First-principles data

Within BEEF-vdW, AlH3 in R-3c is found to have a unit cell dimension a of 4.578 angstrom and a lattice parameter c of 11.846 angstrom. When it is measured, a = 4.449, c = 11.804 Å (powder). Within MS2, melilite-type CdSr2Ge2OS6 is found to have a unit cell dimension a of 9.646 angstrom and a lattice parameter c of 6.235 angstrom. As measured, it has a = 9.592 Å (tetragonal). Within r2SCANh, chrysoberyl (beryllium aluminium oxide) is found to have a unit cell dimension a of 9.376 angstrom, a b-axis length of 5.458 angstrom and a lattice parameter c of 4.410 angstrom. In experiments on it, a = 9.396, b = 5.471, c = 4.424 Å (298 K, diffraction, on the paper's own axes). cubic Al2Gd in #227 was studied in rev-vdW-DF2, where its unit cell dimension a equals 7.877 angstrom. When it is measured, a = 7.9 Å (powder).